Computed values

1. Li2NaAs in Fm-3m, No. 225: SCAN c44 29.73 GPa, νH 0.185, polycrystalline longitudinal elastic wave velocity vl 4.958 km s⁻¹, polycrystalline shear wave velocity 3.083 km s⁻¹, elastic Debye temperature θD 399.7 K
2. ScYO3 in R3c, No. 161: HSE03 calculated energy gap 5.98 eV [experimental value: ScYO3 (phase not stated): band gap 5.8 eV (film, co-sputtered on Ge)]
3. NaSrHfBiO6 in F-43m, No. 216: DFT-PBE calculated energy gap 1.66 eV
4. SnSi5C6 in P3m1, No. 156, (0001) in-plane biaxial strain of +1.5%: DFT-PBE hole effective mass (harmonic mean over directions) 0.628 m₀, E_strain 7.665 meV/atom, average in-plane stress (tensile positive) 7.039 GPa
5. tetragonal lead titanate, pressurized to 4 GPa: PET-MAD-S 1.6 (machine-learned potential) atomic volume 12.2 Å^3/atom [experimental value: PbTiO3 (P4mm) at ambient pressure: volume 12.67 Å³/atom (158 K, diffraction)]
6. Hf2SnSiO8 in I-4m2, No. 119: DFT (r2SCAN) a 6.703 Å, unit cell dimension c 6.378 Å, density 7.322 g/cm^3, mean NN distance 1.834 Å, shortest bond length from Sn to its first coordination sphere 1.909 Å, longest Sn bond length in the first coordination shell 1.909 Å
7. CuGaSSe in Cc, +2.4% biaxial strain in the (100) plane: RPBE E_strain 8.659 meV/atom, average in-plane stress (tensile positive) 2.470 GPa
8. niobium phosphide (NbP) in I41md, No. 109, (001) in-plane biaxial strain of +1%: DFT-PBE atomic volume 16.3 Å^3/atom